Simulation summary

We ran rVV10 on a (001) slab of tetragonal YInN2 (I41/amd) (4.7 Å film) (remark: doubtful: it includes the strain energy of another functional's geometry) and found that its surface energy per unit area is 1.11 J m-2.
When cubic HgTe is calculated with PET-MAD-S 1.6 (machine-learned potential), the volume per atom is 35.6 Å³/atom. In experiments on HgTe (F-43m), the volume is 33.70 Å³/atom (diffraction).
When an atomically thin sheet of rhombohedral ordered GaSe0.5S0.5 (R3m) (2 layers) is calculated with PBE+D3(BJ) (remark: doubtful), the electron affinity is 3.85 eV.
We ran GGA-PBEsol on a neutral oxygen interstitial in tetragonal NbC (I4/mmm) (under -0.8% of biaxial strain in the (001) plane, 32-atom cell) and found that its displacement d_max of the most displaced host atom is 0.289 Å.
When a neutral aluminum vacancy defect (site 1 of 5) in trigonal GaAl5N6 (P3m1) (48-atom cell) is calculated with GGA-PBEsol (remark: doubtful: the moment doesn't fit the electron count, so bands are partly filled on this k-mesh), the theoretical largest Eg near the Fermi energy is 2.440 eV and the theoretical energy separation between the highest filled and lowest empty states is 0.000 eV.
When Cd2SeS (P4/mmm) is calculated with GGA-PBE (remark: doubtful), the density of states within about 0.4 eV of the Fermi energy is 0.117 states/eV per atom.
When FeB-type MnB (Pnma) is calculated with GGA-PBEsol, the volume per atom is 8.1 Å³/atom. In the lab, it shows a volume of 8.59 Å³/atom (300 K, diffraction).
We ran GGA-PBEsol on tantalum incorporated on the zirconium sublattice in trigonal Zr2TiN3 (P-3m1) (1 in 8) and found that its density of states within about 0.4 eV of the Fermi energy is 0.349 states/eV per atom.
We ran DFT-LDA on a (100) slab of tetragonal Co2NiSi6 (I4/mmm) (7.5 Å film) (remark: doubtful: the cell's symmetry or starting geometry may have kept it from a lower structure) and found that its density of states within about 0.2 eV of the Fermi energy is 0.537 states/eV per atom.
When cubic IrInBi (F-43m) is calculated with DFT-LDA, the a is 6.449 Å, the ρ is 12.78 g/cm^3, the average nearest-neighbor distance ⟨dNN⟩ is 2.793 Å and the minimum atomic pair distance r_min is 2.793 Å.
We ran vdW-DF-cx on YBi2SbS6 (Cm) and found that its theoretical min. direct gap is 1.093 eV.
When neutral interstitial sulfur in trigonal W2S2SeTe (P3m1) (24-atom cell, from the pure elements) is calculated with DFT-LDA (remark: doubtful: it includes the strain energy of another functional's geometry), the E_form is 0.28 eV.
We ran PET-OMat-S (machine-learned potential) on a neutral C interstitial in TaNbS4 (P-6m2) (24-atom cell, from the pure elements) (remark: doubtful: it includes the strain energy of another functional's geometry) and found that its E_form is 3.12 eV.
When a (110) slab of zinc-blende Si0.5Ge0.5 (F-43m) (9.8 Å film, hydrogen-capped) is calculated with HSE06@PBE, the electron affinity is 3.18 eV.
When a (010) slab of monoclinic BiSb3SeTe5 (Cm) (6.4 Å film) is calculated with GGA-PBE, the average nearest-neighbor distance ⟨dNN⟩ is 2.841 Å, the vertical distance between the film's topmost and bottommost nuclei is 5.680 Å and the minimum atomic pair distance r_min is 2.593 Å.
We ran GGA-PBEsol on a (001) slab of monoclinic CoPdSi2 (P21) (13.8 Å film) and found that its WF is 4.91 eV.